{"compound": "MoVS4", "system": "sheet, on the lattice of HfVS4", "method": "PBEsol", "magnetization M [μB per atom]": 0.1}
{"compound": "CdMnS2", "space_group": "R3m", "method": "revPBE", "remark": "not the ground state", "magnetization M [μB per atom]": 1.2}
{"compound": "LiAgMn2O4", "space_group": "P2/m", "system": "magnetic ordering: ferromagnetic", "method": "WC", "magnetization M [μB per atom]": 1.0}
{"compound": "Ca3FeGe2O8", "space_group": "C2/c", "method": "PBE+U", "magnetization M [μB per atom]": 0.3}
{"compound": "AgFeC2O6", "space_group": "R-3", "method": "PBE", "remark": "not the ground state", "magnetization M [μB per atom]": 0.5}
{"compound": "CoCu", "space_group": "P-6m2", "method": "LAK", "remark": "doubtful", "magnetization M [μB per atom]": 0.9}
{"compound": "MnFePtNi", "space_group": "Pmmm", "method": "LAK", "magnetization M [μB per atom]": 2.0}
{"compound": "Sr3HfMn2O9", "space_group": "P4mm", "system": "-2.25% biaxial strain in the (001) plane, other dimensions held", "method": "r²SCAN+rVV10", "magnetization M [μB per atom]": 0.0}
{"compound": "ScFe6Ga6", "space_group": "Immm", "method": "PBE", "magnetization M [μB per atom]": 0.8}
{"compound": "MnFePd3Ni3", "space_group": "Pmmm", "system": "+2.4% axial strain along [010] at fixed cross-section", "method": "PBEsol", "magnetization M [μB per atom]": 1.2}
{"compound": "NiFeSe2", "space_group": "P-4m2", "method": "LDA", "remark": "not the ground state", "magnetization M [μB per atom]": 0.3}
{"compound": "Fe2Co3Pt3", "space_group": "P4mm", "system": "in the Fe2Co3Ni3 lattice", "method": "PBEsol", "magnetization M [μB per atom]": 1.2}
{"compound": "hcp Ni", "space_group": "P63/mmc", "method": "PBE", "remark": "doubtful", "magnetization M [μB per atom]": 0.6, "observed": "Ni (fcc, Fm-3m): saturation moment per atom = 0.6 μB"}
{"compound": "Mn2AuAl", "space_group": "Pmmm", "system": "under biaxial strain of -0.75% in the (001) plane", "method": "LDA", "magnetization M [μB per atom]": 1.4}
{"compound": "KCoF3", "space_group": "P4/mmm", "system": "at 3 GPa", "method": "LDA", "magnetization M [μB per atom]": 0.0}
{"compound": "NiVAs2", "space_group": "Pmn21", "system": "+1.6% uniaxial strain along [100]", "method": "r2SCAN", "magnetization M [μB per atom]": 0.3}
{"compound": "MnSiCO", "space_group": "Cm", "system": "under biaxial strain of +1.5% in the (001) plane", "method": "PBE", "magnetization M [μB per atom]": 0.0}
{"compound": "Co3Mn2RuO8", "space_group": "C2/m", "method": "r2SCAN", "magnetization M [μB per atom]": 0.5}
{"compound": "CdCoO2", "space_group": "Pmmm", "system": "at 4.5 GPa", "method": "PBE", "magnetization M [μB per atom]": 0.0}
{"compound": "Fe2Pt3Ni", "space_group": "P2/m", "system": "+3% [001]/[010] shear strain", "method": "PBEsol", "magnetization M [μB per atom]": 1.3}
{"compound": "CdCo3O4", "space_group": "P3m1", "method": "HSE03", "remark": "not the ground state", "magnetization M [μB per atom]": 1.1}
{"compound": "AgAuReCl6", "space_group": "R3", "method": "rev-vdW-DF2", "magnetization M [μB per atom]": 0.3}
{"compound": "monoclinic LaMn7O12", "method": "PBE+U", "magnetization M [μB per atom]": 1.4, "observed": "net moment = 0.2 μB/atom (a remanent moment, at a low temperature, by magnetisation measurements, on a polycrystal)"}
{"compound": "Re2SeTe3", "space_group": "P3m1", "method": "revPBE", "magnetization M [μB per atom]": 0.2}
{"compound": "Na2PdMnF7", "space_group": "Imma", "method": "PBE+U", "magnetization M [μB per atom]": 0.4}
{"compound": "MgMnGe2N4", "space_group": "Cm", "method": "LDA", "magnetization M [μB per atom]": 0.6}
{"compound": "KCrSi3O8", "space_group": "P-1", "method": "PBE+U", "magnetization M [μB per atom]": 0.2}
{"compound": "Mn3Co3S8", "space_group": "R-3m", "method": "PBEsol", "magnetization M [μB per atom]": 0.4}
{"compound": "ErNb", "space_group": "P-6m2", "method": "PBEsol", "magnetization M [μB per atom]": 1.3}
{"compound": "CoPtNi", "space_group": "P3m1", "method": "r2SCAN", "magnetization M [μB per atom]": 1.0}
{"compound": "Cu2Cr2PAs", "space_group": "P4mm", "method": "LDA", "magnetization M [μB per atom]": 0.0}
{"compound": "MoFe2Al", "space_group": "Fm-3m", "method": "WC", "remark": "not the ground state", "magnetization M [μB per atom]": 0.2}